[DFT (PBE)] HgCd2Zn2S5 (space group R3m): average volume per atom = 23.8 Å^3/atom
[GFN1-xTB (tight binding)] In5AlP6 (space group P-4m2), +1.2% uniaxial strain along [001]: average volume per atom = 25.7 Å^3/atom
[DFT (PBEsol)] WMo (space group Cmmm): average volume per atom = 15.5 Å^3/atom
[rigid-ion Morse (force field)] MgZn3O4 (space group Cm): average volume per atom = 11.7 Å^3/atom
[DFT (PBE)] Ru2Co2PtAl5 (space group P4mm), uniaxial [001] strain of +2.4%: average volume per atom = 13.2 Å^3/atom
[DFT-LDA] TaVS5 (space group Pm), P = 5 GPa: average volume per atom = 17.5 Å^3/atom
[DFT (PBE)] Li2InGaO4 (space group P-6m2): average volume per atom = 12.5 Å^3/atom
[WC] ZrGe2N4 (space group R3m): average volume per atom = 11.6 Å^3/atom
[DFT (PBEsol)] Cs2AgSbCl6 double perovskite (space group Fm-3m): average volume per atom = 29.5 Å^3/atom; vs measured: volume = 30.32 Å³/atom (213 K, diffraction)
[DFT-LDA] GaAl4Sb5 (space group Imm2): average volume per atom = 28.6 Å^3/atom
[DFT (PBEsol)] NbHf3O8 (space group P2/m): average volume per atom = 12.3 Å^3/atom
[DFT (PBEsol)] IrPt3Si4 (space group Pm), uniaxial [001] strain of -3%: average volume per atom = 14.5 Å^3/atom
[r2SCAN meta-GGA] FePd (space group Pm-3m), P = 1.5 GPa (remark: not the ground state): average volume per atom = 13.9 Å^3/atom
[PET-OMat-S (machine-learned potential)] TaVMoSi6 (space group P2): average volume per atom = 13.7 Å^3/atom
[DFT-LDA] Al2PAs (space group P3m1), +3% uniaxial strain along [0001]: average volume per atom = 21.5 Å^3/atom
[PW91] SnGeN2 (space group Ima2), biaxial ε∥ = +0.5%, (001) plane: average volume per atom = 14.8 Å^3/atom
[SCAN] SiGe (space group P3m1), -0.75% uniaxial strain along [0001]: average volume per atom = 21.2 Å^3/atom
[PET-MAD-S 1.6 (machine-learned potential)] Hf2N (space group P4_2/mnm): average volume per atom = 15.3 Å^3/atom
[DFT (PBEsol)] CaBAs (space group C2/m): average volume per atom = 20.5 Å^3/atom
[PET-MAD-S 1.6 (machine-learned potential)] Zr2TiPtSi4 (space group Pm), biaxial ε∥ = +1%, (001) plane: average volume per atom = 16.9 Å^3/atom
[PET-OMat-S (machine-learned potential)] Pt2PdNiGe4 (space group Pm): average volume per atom = 16.1 Å^3/atom
[DFT (PBE)] HgIn2As2Br2 (space group C2): average volume per atom = 35.3 Å^3/atom
[DFT (PBE)] Ba2ZrSnO6 (space group P4/mmm), ordering with P4/mmm symmetry, 67% of pairs unlike: average volume per atom = 14.8 Å^3/atom
[DFT (PBE)] Ti3Ru5RhAl3 (space group P4mm), uniaxial [100] strain of +4.5%: average volume per atom = 14.4 Å^3/atom
[DFT (PBEsol)] YCd4SbO4 (space group P4/mmm), P = 5 GPa: average volume per atom = 16.6 Å^3/atom
[DFT (PBE)] Cs2PdAuF6 (space group Fm-3m): average volume per atom = 18.3 Å^3/atom
[DFT (PBE)] Mn3Co3S8 (space group R-3m), -1.2% biaxial strain in the (0001) plane: average volume per atom = 15.3 Å^3/atom
[DFT (PBEsol)] In4Te5S (space group Cm): average volume per atom = 33.9 Å^3/atom
[DFT (PBEsol)] CsNbF6 (space group R-3): average volume per atom = 18.7 Å^3/atom; vs measured: volume = 18.22 Å³/atom (diffraction)
[r2SCAN meta-GGA] GaAlAsBi (space group Pmm2): average volume per atom = 27.2 Å^3/atom
[r2SCAN meta-GGA] alpha-Zr (space group P63/mmc): average volume per atom = 23.5 Å^3/atom; vs measured: volume = 23.28 Å³/atom (diffraction)
[DFT (PBE)] IrPdGeSi (space group Pmn21): average volume per atom = 15.5 Å^3/atom